DFT results

crystal, space group, case, theory, remark, result, measured
Mo2WTaSe8, "P-6m2, hexagonal", under biaxial strain of -0.5% in the (11-20) plane, PBE+D3(BJ), -, strain perpendicular to the (11-20) plane 0.164 %, -
lutetium monosulfide (LuS), "P6_3/mmc, hexagonal", -, revPBE, doubtful: it includes the strain energy of another functional's geometry, relative energy (rocksalt phase = 0) 74.84 meV per atom, -
Ni4PtCo3Si4, "Pm, monoclinic", -, DFT-PBE, -, ΔE_f -0.51 eV atom⁻¹, -
Al2CuPt, "P4/mmm, tetragonal", -, DFT-r2SCAN, -, DOS within ~0.2 eV of E_F 0.229 states/eV per atom; Fermi velocity averaged over the Fermi surface 11.04 10⁵ m/s, -
AuCsSe, "Cmcm, orthorhombic", uniaxial strain ∥ [100]: +2.4%, DFT-PBE, -, cell parameter a 7.533 angstrom; b-axis lattice constant 8.754 angstrom; lattice constant c 7.336 angstrom; density 5.613 g cm⁻³; avg. NN distance r_NN 2.857 angstrom; shortest Se–neighbor distance in the first coordination shell 2.452 angstrom, "AuCsSe (Cmcm): a = 7.165, b = 8.625, c = 6.862 Å (diffraction, on the paper's own axes)"
ZrSrTe6, -, freestanding sheet, AM05, doubtful, vacuum work function 4.42 eV, -
ReMoW2S8, "P-6m2, hexagonal", applied [1-100]–[11-20] shear of +1.5%, r2SCAN+D3(BJ), -, DOS within ~0.4 eV of E_F 0.287 states/eV per atom; strain energy 0.830 meV per atom; shear stress 0.989 GPa, -
AlGa2BN4, "Pm, monoclinic", "-3% biaxial strain parallel to (001), zero out-of-plane strain", DFT-PBEsol, -, strain energy 30.30 meV per atom; mean in-plane stress (negative in compression) -17.64 GPa, -